First-principles data

| Formula | Space group | observed | Theory | Cell volume per atom [Å³/atom] |
|---|---|---|---|---|
| LiNdS2 | R-3m | - | r2SCAN+rVV10 | 21.9 |
| Ag2S4Se | Fmm2 | - | PBE | 31.6 |
| CaNi2Si | P6_3/mmc | volume 17.16 Å³/atom (diffraction) | PBE | 17.1 |
| Cl6HgPd | R-3 | - | r2SCAN+rVV10 | 22.7 |
| F4O2V3 | P4_12_12 | - | r2SCAN+rVV10 | 11.2 |
| ZrCoPb | P-62m | - | r2SCAN | 18.5 |
| IrLiScY | F-43m | - | r2SCAN | 19.2 |
| wurtzite MnO | P6_3mc | volume 13.26 Å³/atom (diffraction) | r2SCAN+U | 13.3 |
| CO6TeTh | P2_1/c | - | r2SCAN | 15.5 |
| AgBiCr2O8 | I-4 | volume 12.94 Å³/atom (diffraction) | r2SCAN | 12.4 |
| K2Ni3Se4 | Fddd | - | PBE | 24.3 |
| As3BaPd4Pt | Cmcm | - | r2SCAN | 19.0 |
| LiO6Si2Ti | C2/c | - | r2SCAN | 10.6 |
| Pr4MnFe3Si4 | P-4m2 | - | r2SCAN | 20.3 |
| Cu2SiS3 | Imm2 | - | HSE06 | 17.8 |
| CoGe3La2 | P6/mmm | - | PBE | 22.3 |